Computed values

- Pb$_3$(B$_3$O$_7$)(NO$_3$) (Pnma): optB88-vdW calculated direct band gap 3.01 eV
- pyrochlore lanthanum hafnate (Fd-3m): optB88-vdW mean atomic volume 14.3 Å³/atom
- Li$_2$In$_2$SiSe$_6$ (Cc): r2SCAN+rVV10 cohesive energy per atom 3.58 eV per atom
- Ni3TeO6 (R3): rVV10 a 5.180 Å, c-axis lattice parameter 13.962 Å [experiment: a = 5.109, c = 13.767 Å (292 K, diffraction)]
- B2 TiNi (Pm-3m): GGA-PBEsol site-resolved spin magnetic moment of Ti 0.00 μB, site-resolved spin magnetic moment of Ni 0.00 μB
- ThSi2 (P6/mmm): r2SCAN+D4 a 4.098 Å, c-axis lattice parameter 4.169 Å [experiment: a = 4.136, c = 4.126 Å (AlB2 type, high-temperature phase)]
- CTGS (Ca$_3$Ga$_3$TaSi$_2$O$_{14}$) (P321): BLYP mean atomic volume 13.1 Å³/atom [experiment: volume = 12.35 Å³/atom (diffraction)]
- rhombohedral boron carbide: PET-OMat, Reuss's bound at 300 K, on a structure that the potential relaxed and DFT didn't bulk elastic modulus 217 GPa [experiment: bulk modulus = 254 GPa (rhombohedral, 298 K)]
- NaCl-type lithium bromide: r²SCAN highest zone-centre mode frequency (LO/TO splitting included) 334 cm⁻¹, wavenumber of the LO mode at the zone centre 334 cm⁻¹ [experiment: zone-centre LO phonon = 324 cm⁻¹]
- wurtzite-stannite copper cadmium germanium sulfide (Pmn2$_1$), geometry optimized with r2SCAN: CAM-B3LYP calculated E$_{gap}$ 4.36 eV [experiment: band gap = 2.04 eV (powder, external quantum efficiency edge)]
- Na2Ti6O13 (C2/m): rVV10 mean atomic volume 12.5 Å³/atom [experiment: volume = 12.20 Å³/atom (diffraction)]
- hexagonal LaBr3 (P63/m): optB86b-vdW formation energy per atom -2.07 eV per atom [experiment: formation enthalpy = -218.7 kcal/mol]
- chalcopyrite AgAlSe2 (I-42d), on the r2SCAN structure: DD-RSH-CAM with spin-orbit coupling calculated E$_{gap}$ 2.85 eV [experiment: band gap = 2.55 eV (chalcopyrite)]
- YGa (Cmcm): revPBE+D3 a 4.274 Å, b 10.771 Å, c-axis lattice parameter 4.016 Å [experiment: a = 4.302, b = 10.86, c = 4.073 Å (diffraction, on the paper's own axes)]
- Pb$_4$V$_2$O$_4$(Se$_2$O$_5$)(SeO$_3$)$_4$ (Fdd2), at the HSE06 geometry: HSE06 with spin-orbit coupling calculated E$_{gap}$ 3.74 eV
- marcasite-type OsAs$_2$: BLYP a 5.542 Å, b 6.352 Å, c-axis lattice parameter 3.145 Å [experiment: a = 5.412, b = 6.19, c = 3.013 Å (on the paper's own axes)]
- alpha-lithium metaborate: GGA-PBE a 5.697 Å, b 4.392 Å, c-axis lattice parameter 6.705 Å, crystallographic angle β 109.65 degrees [experiment: a = 5.853, b = 4.346 Å (monoclinic, infinite BO2 chains, single crystal, P2_1/c setting, single-crystal XRD, on the paper's own axes)]
- FeTe$_2$O$_5$Br (P2$_1$/c): r2SCAN0 formation energy per atom -1.23 eV per atom
- rock-salt RbBr (Fm-3m): GGA-PBEsol formation energy per atom -1.74 eV per atom [experiment: formation enthalpy = -95.82 kcal/mol (298 K)]
- dimorphite (tetraarsenic trisulfide) (Pnma): B3LYP (remark: it relaxed far from the starting structure) formation energy per atom -0.15 eV per atom
- Ba$_4$Ru$_3$O$_{10}$ (Cmce): GGA-PBEsol orientation-averaged shear modulus G 44.3 GPa, tensile modulus (isotropic) 117 GPa, polycrystalline Poisson's ratio ν 0.324, single-crystal elastic constant C11 182 GPa, single-crystal elastic constant C12 80.2 GPa, single-crystal elastic constant C13 75.0 GPa
- rubidium metaborate (RbBO$_2$) (R-3c): HSE formation energy per atom -2.34 eV per atom [experiment: formation enthalpy = -971 kJ/mol (298 K)]
- rock-salt barium selenide (Fm-3m): PBE0 a 6.636 Å [experiment: a = 6.59 Å (powder, X-ray diffraction)]
- spinel cadmium chromium selenide (Fd-3m): optB86b-vdW orientation-averaged shear modulus G 23.9 GPa, tensile modulus (isotropic) 64.5 GPa, polycrystalline Poisson's ratio ν 0.349, single-crystal elastic constant C11 91.4 GPa, single-crystal elastic constant C12 61.3 GPa, single-crystal elastic constant C13 61.3 GPa